First-principles data

Crystal; Symmetry; Case; experimental value; Functional; Remark; Top optical phonon [cm⁻¹]
N2TeZr2; P63/mmc, no. 194; (0001) plane strained biaxially by +1%; -; r²SCAN; without LO-TO splitting; 614
CdSb2; I4122; -; -; PET-OMAD-S (machine-learned potential); without LO-TO splitting; 166
CHf4N; Cmmm, no. 65; -; -; r²SCAN; without LO-TO splitting; 631
AuInNiPd; Pmmm, no. 47; (001) plane strained biaxially by -2%; -; SevenNet-0 (machine-learned potential); "doubtful: it relaxed to a cell whose proportions differ from the given one's by over 8%; without LO-TO splitting"; 200
CoCu4Ta; F-43m, no. 216; -; -; PET-OMat-S (machine-learned potential); without LO-TO splitting; 405
BaMgO2; P4/nmm, no. 129; under 8 GPa; -; GGA-PBEsol; without LO-TO splitting; 611
Mo2N; P-31m, no. 162; -; -; r²SCAN; without LO-TO splitting; 609
BBiCa3O3; P63/mmc, no. 194; using the Ca3BSbO3 cell parameters; -; r2SCAN+D4; without LO-TO splitting; 1282
GaPW2; P4mm, no. 99; -; -; PET-OMAD-S (machine-learned potential); without LO-TO splitting; 282
MoV4; R-3m, no. 166; under 12 GPa; -; GGA-PBEsol; without LO-TO splitting; 291
CsLi2Sb; R-3m, no. 166; -; -; PBEsol+D3(BJ); without LO-TO splitting; 418
tetragonal AgInSe2; -; uniaxial strain ∥ [110]: -4.5%; unstrained AgInSe2 (I-42d): highest zone-centre phonon = 219 cm⁻¹ (single crystal, polarised far-infrared reflectivity at room temperature); LDA; without LO-TO splitting; 216